Calculated properties

## cobalt silicide (CoSi) [Pnma, no. 62]
TPSS results
computed band gap: 0.00 eV

## lead mercury sulfide (PbHg<sub>2</sub>S<sub>3</sub>) [Cc, no. 9], in the unit cell of CdHg<sub>2</sub>S<sub>3</sub>
PBE0 results
remark: doubtful: a control may not isolate what it is meant to, or may not be quite as described
computed band gap: 2.79 eV

## AgLaSn intermetallic [P6<sub>3</sub>/mmc, no. 194], in the unit cell of MgLaSn
r²SCAN results
computed band gap: 0.00 eV

## As<sub>2</sub>Se<sub>3</sub> [P-3m1, no. 164], at 1 GPa
HSE12s results
computed band gap: 0.89 eV
experimental value: As2Se3 (P21/c): band gap = 1.99 eV (an indirect gap, at 10 K, by electroabsorption, on a single crystal)

## B2 CoGa
HSE12 results
computed band gap: 0.00 eV

## GeMg<sub>2</sub>N<sub>4</sub>Zr [Pmn2<sub>1</sub>, no. 31]
HSE12s results
computed band gap: 4.30 eV

## beryllium zinc telluride (BeZnTe<sub>2</sub>) [R3m, no. 160], +4.5% biaxial strain parallel to (0001), zero out-of-plane strain
GGA-PBEsol results
computed band gap: 1.59 eV

## In<sub>3</sub>Sc<sub>2</sub>Os intermetallic [P4/mmm, no. 123]
r²SCAN+SOC results
computed band gap: 0.00 eV

## barium palladium germanide (BaPdGe<sub>3</sub>) [I4mm, no. 107], under uniaxial strain of -3% in the [110] direction, other dimensions fixed
HISS results
computed band gap: 0.00 eV

## HfCu<sub>2</sub> intermetallic [I4/mmm, no. 139]
HISS+SOC results
computed band gap: 0.00 eV

## In2Ga3P3Te3 [Pmm2]
HSE results
remark: doubtful
computed band gap: 0.20 eV

## Cd2SiO4 [C2/m]
GGA-PBEsol results
computed band gap: 0.87 eV